{"compound": "Heusler Ni2ZnGe", "method": "PBEsol", "resistivity at 300 K [μΩ cm]": 18}
{"compound": "BAsO3", "space_group": "Cc", "method": "r²SCAN", "electronic permittivity": 2.87, "lowest optical vibration at Γ [cm⁻¹]": 59, "highest vibration at Γ, with the longitudinal shift [cm⁻¹]": 1455}
{"compound": "CsInSb4", "space_group": "Pnma", "system": "temperature: 300", "method": "r²SCAN", "lattice thermal conductivity in its best direction at 300 K by the Boltzmann equation in r2SCAN [W/(m K)]": 2.62, "mean lattice thermal conductivity with one isotope of each element at 300 K by the Boltzmann equation in r2SCAN [W/(m K)]": 1.25, "share of the heat-carrying phonons' scattering that is by four-phonon collisions at 300 K by the Boltzmann equation in r2SCAN [%]": 17.5, "free path beyond which half of the heat is carried at 300 K by the Boltzmann equation in r2SCAN [nm]": 14.0, "lattice thermal conductivity along a at 300 K by the Boltzmann equation in r2SCAN [W/(m K)]": 0.58, "lattice thermal conductivity along b at 300 K by the Boltzmann equation in r2SCAN [W/(m K)]": 2.62}
{"compound": "LaPtSi2", "space_group": "#63", "method": "r²SCAN", "resistivity at 300 K of a square wire 8 nm wide in r2SCAN [μΩ cm]": 31.2}
{"compound": "Mg2Zn3O8H8Br4Cl2", "space_group": "#2", "method": "r²SCAN+rVV10", "bulk modulus [GPa]": 26}
{"compound": "HgZnSi2As3P", "space_group": "#7", "method": "r²SCANh", "remark": "without LO-TO splitting", "top optical phonon [cm⁻¹]": 453}
{"compound": "CaCuP", "space_group": "#194", "method": "TASK", "calculated excess of the least direct gap over the band gap in TASK [eV]": 1.16}
{"compound": "Mo7N6", "space_group": "#166", "system": "spin-orbit: if heavy", "method": "r²SCAN", "phonon-limited resistivity at 300 K along the best direction [μΩ cm]": 27.57, "ratio of the highest to the lowest resistivity by direction": 4.01, "phonon-limited resistivity at 77 K by Ziman's formula in r2SCAN, with any correction for spin-orbit coupling [μΩ cm]": 5.19, "rise of the phonon-limited resistivity with temperature at 300 K in r2SCAN, with any correction for spin-orbit coupling [% per K]": 0.391, "Drude lifetime of the electrons at 300 K in r2SCAN, with any correction for spin-orbit coupling [fs]": 3.8, "plasma energy in r2SCAN, with any correction for spin-orbit coupling [eV]": 5.90}
{"compound": "CaPt2AuB", "space_group": "#129", "method": "r²SCAN", "plasma energy in r2SCAN [eV]": 3.50, "resistivity at 300 K of a square wire 8 nm wide in r2SCAN [μΩ cm]": 31.9, "phonon-limited resistivity at 77 K by Ziman's formula in r2SCAN [μΩ cm]": 4.13, "Drude lifetime of the electrons at 300 K [fs]": 16.4, "rise of the phonon-limited resistivity with temperature at 300 K in r2SCAN [% per K]": 0.391, "ratio of the highest to the lowest resistivity by direction in r2SCAN": 2.11}
{"compound": "ZnGaSnAs3", "space_group": "#20", "method": "r²SCAN+rVV10", "volume [Å³ per atom]": 24}
{"compound": "In4C6Te5", "space_group": "R3m", "method": "r²SCAN+rVV10", "volume [Å³ per atom]": 25}
{"compound": "beta′-AgCd", "observed": "formation enthalpy = -0.093 eV/atom", "method": "r²SCAN+rVV10", "energy of formation [eV per atom]": -0.1}